DFT results

Formula  Symmetry  Case  Method  Remark  Result  experiment
Ni$_2$In$_3$  P-3m1, #164  under 8 GPa  DFT-PBEsol  -  V/N 16.3 Å^3/atom  Ni2In3 (P-3m1) at ambient pressure: volume = 17.65 Å³/atom (diffraction)
fcc aluminum  -  -  DFT-r2SCAN  -  incompressibility 92 GPa  bulk modulus = 76 GPa (fcc, 298 K, from elastic constants)
LaYScAlO$_6$  I-4, #82  -  SevenNet-l3i5 (machine-learned potential)  -  V/N 11.9 Å^3/atom  -
ordered CdS$_{0.5}$Te$_{0.5}$  Cm, #8  (010) in-plane biaxial strain of +3%  DFT-r2SCAN  doubtful  E$_{strain}$ 12.13 meV atom⁻¹  -
CdZnSn$_4$O$_{10}$  Amm2, #38  in the unit cell of MgZnSn$_4$O$_{10}$  revTPSS  -  calculated minimum vertical band gap 1.179 eV  -
mercury thiogallate (HgGa$_2$S$_4$)  Ama2, #40  (001) in-plane biaxial strain of +2.4%  PET-OMAD-S (machine-learned potential)  -  V/N 22.8 Å^3/atom  unstrained HgGa2S4 (I-4): volume = 22.21 Å³/atom (diffraction)
Sr2RuBiO6  P4/mmm  on the lattice of Sr2RuNbO6  DFT-PBEsol  -  calculated bandgap energy 0.00 eV  -
lithium metatitanate (Li$_2$TiO$_3$)  C2/c, #15  -  DFT-PBEsol  -  V/N 8.5 Å^3/atom  -
ScAl$_5$N$_6$  C2/m, #12  -  PET-OMat-S+D3(BJ) (machine-learned potential)  -  E$_{form}$ -1.50 eV/atom  -
Hf3Zr2S5Te5  P3m1  +1% biaxial strain in the (0001) plane  PBE+D3(BJ)  doubtful  near-Fermi-level density of states (DOS, window half-width ≈ 0.4 eV) 0.242 states/eV per atom  -
cubic SrSnO3  Pm-3m  -  AM05  -  reciprocal of the direction-averaged inverse hole effective mass 0.987 m₀  -
ordered Ge$_{0.25}$Si$_{0.75}$  P2$_1$/m, #11  -  CHGNet 0.3.0 (machine-learned potential)  -  V/N 21.3 Å^3/atom  -
GaAlNP  Cm, #8  -  DFT (LDA)  doubtful: it includes the strain energy of another functional's geometry  E$_{form}$ -0.67 eV/atom  -
arsenic (As)  -  2D sheet  PBE+D3  -  VBM depth below vacuum 4.14 eV  -
In$_2$GaAlO$_6$  Cm, #8  -  MACE-MPA-0 (machine-learned potential)  -  frequency of the lowest Γ-point optical mode (negative values denote imaginary frequencies) 32.68 cm⁻¹  -
Si$_3$C  P3m1, #156  +2.4% biaxial (0001) strain at constant perpendicular cell length  DFT-r2SCAN  -  calculated bandgap energy 0.00 eV  -